Simulation summary

| crystal | space group | system | method | remark | result |
|---|---|---|---|---|---|
| full-Heusler Ni2HfSn | - | compare: mixture | BEEF-vdW | - | BEEF-vdW formation energy -0.474 eV/atom; σ(ΔEf) over the BEEF-vdW ensemble 0.088 eV/atom; ensemble spread of the energy of decomposition into competing phases 72 meV per atom; share of ensemble functionals that energetically favor it over the mixture of competing phases 41 % |
| tetragonal BaLa2ZnO5 | #140 | - | an estimate of Ce³⁺'s light (r²SCAN+U ΔSCF and a learned potential's force constants) | - | estimated Ce³⁺ Stokes shift 0.34 eV; estimated spectral width of each of the two luminescence bands of trivalent cerium at 300 K 241 meV |
| Ca5Si2N6 | C2/m | (132) surface | r2SCAN | - | specific surface energy 1.15 J/m^2 |
| weberite Na2NiCrF7 | - | - | HSE06 | the magnetic order is undecided | net spin moment 0.09 μB per atom |